Computed values

Calculations on Ce4Se3O4 (Amm2, No. 38) with DFT-PBEsol yield a density of 7.093 g/cm3, a mean nearest-neighbour distance of 2.455 Å, a unit-cell edge length a of 8.506 Å, a unit-cell parameter b of 3.836 Å, a cell parameter along the c axis of 12.36 Å and an average Ce-site bond length (4 nearest neighbors) of 2.350 Å. When it is measured, the density is 6.42 g/cm³ (X-ray density) and a = 8.514, b = 4.048, c = 12.968 Å (293 K, diffraction, on the paper's own axes). Calculations on ordered Mg0.75Zn0.25O (P-43m, No. 215) (biaxially strained by -0.5% in the (001) plane) with DFT-PBE yield a density of 3.442 g/cm3, a mean nearest-neighbour distance of 1.990 Å, a minimum distance from O to its nearest neighbors of 1.986 Å, a longest O–neighbour distance in the first coordination sphere of 2.017 Å and an εzz (z normal to the (001) plane) of 0.700 %. With DFT-PBEsol, we obtain for Li4CaN2 (I41/amd, No. 141) a density of 1.804 g/cm3, a mean nearest-neighbour distance of 2.016 Å, a unit-cell edge length a of 3.734 Å, a cell parameter along the c axis of 25.30 Å and an average Ca-site bond length (6 nearest neighbors) of 2.523 Å. With DFT-PBEsol, we obtain for ZrSiO4 (P-4m2, No. 115) a density of 5.062 g/cm3, a mean nearest-neighbour distance of 1.882 Å, a unit-cell edge length a of 3.319 Å, a cell parameter along the c axis of 5.459 Å and an average Si-site bond length (4 nearest neighbors) of 1.817 Å. In experiments on ZrSiO4 (zircon, I41/amd), the density is 4.5 g/cm³ (approximate theoretical density). Calculations on AuAgPdSn (P3m1, No. 156) with DFT-PBEsol yield a density of 10.86 g/cm3, a mean nearest-neighbour distance of 2.707 Å, a unit-cell edge length a of 4.124 Å, a cell parameter along the c axis of 5.502 Å and an average Ag-site bond length (8 nearest neighbors) of 2.771 Å. Calculations on KF (Fm-3m) with DFT-PBEsol yield a density of 2.594 g/cm3, a mean nearest-neighbour distance of 2.649 Å, a unit-cell edge length a of 5.299 Å and an average K-site bond length (6 nearest neighbors) of 2.649 Å. Experiment gives it a density of 2.48 g/cm³ (cubic, 298 K) and a = 5.34 Å (298 K). With DFT-PBE, we obtain for V2Ag4GaSi (R-3m, No. 166) a density of 7.994 g/cm3, a mean nearest-neighbour distance of 2.762 Å, a unit-cell edge length a of 4.526 Å, a cell parameter along the c axis of 22.17 Å and an average V-site bond length (8 nearest neighbors) of 2.772 Å. Calculations on ScAlO3 (R-3c, No. 167) with DFT-PBEsol yield a density of 4.228 g/cm3, a mean nearest-neighbour distance of 1.912 Å, a unit-cell edge length a of 5.124 Å, a cell parameter along the c axis of 12.43 Å and an average Sc-site bond length (3 nearest neighbors) of 2.028 Å. When ScAlO3 (perovskite, Pnma) is measured, the density is 4.28 g/cm³. With PBE+D3(BJ), we obtain for AlTaTe4 (P-6m2) a density of 7.713 g/cm3, a mean nearest-neighbour distance of 2.784 Å, a unit-cell edge length a of 3.713 Å, a cell parameter along the c axis of 25.91 Å and an average Te-site bond length (3 nearest neighbors) of 2.785 Å. With PBE+D3(BJ), we obtain for Sb2Sr2CaCu2O8 (I4/mmm, No. 139) a density of 5.601 g/cm3, a mean nearest-neighbour distance of 2.117 Å, a unit-cell edge length a of 3.710 Å, a cell parameter along the c axis of 30.76 Å and an average Sb-site bond length (first coordination sphere) of 1.933 Å. Calculations on KMg2Ga (F-43m, No. 216) with DFT-PBEsol yield a density of 2.580 g/cm3, a unit-cell edge length a of 7.401 Å and an average Mg-site bond length (8 nearest neighbors) of 3.205 Å. Calculations on V3Ni (Pm-3n, No. 223) with DFT-PBEsol yield a density of 7.168 g/cm3, a mean nearest-neighbour distance of 2.373 Å, a unit-cell edge length a of 4.610 Å and an average Ni-site bond length (12 nearest neighbors) of 2.577 Å. In experiments on it, a = 4.71 Å (A15). With DFT (r2SCAN), we obtain for Bi2CoAlO6 (R3, No. 146) a density of 9.023 g/cm3, a mean nearest-neighbour distance of 1.989 Å, a unit-cell edge length a of 5.380 Å, a cell parameter along the c axis of 13.21 Å and an average Co-site bond length (6 nearest neighbors) of 1.935 Å. Calculations on Mg5SSe4 (I-4m2) with DFT-PBEsol yield a density of 3.071 g/cm3, a mean nearest-neighbour distance of 2.536 Å, a unit-cell edge length a of 4.161 Å, a cell parameter along the c axis of 29.31 Å and an average Mg-site bond length (4 nearest neighbors) of 2.546 Å. With r²SCAN+rVV10, we obtain for ordered Cd0.5Mg0.5O (P4/nmm, No. 129) a density of 5.418 g/cm3, a mean nearest-neighbour distance of 2.096 Å, a unit-cell edge length a of 3.997 Å, a cell parameter along the c axis of 6.474 Å and an average Mg-site bond length (4 nearest neighbors) of 2.058 Å. Calculations on AgInB2C2 (P-3m1, No. 164) with DFT-PBEsol yield a density of 6.776 g/cm3, a mean nearest-neighbour distance of 1.995 Å, a unit-cell edge length a of 2.810 Å, a cell parameter along the c axis of 9.618 Å and an average Ag-site bond length (12 nearest neighbors) of 2.679 Å.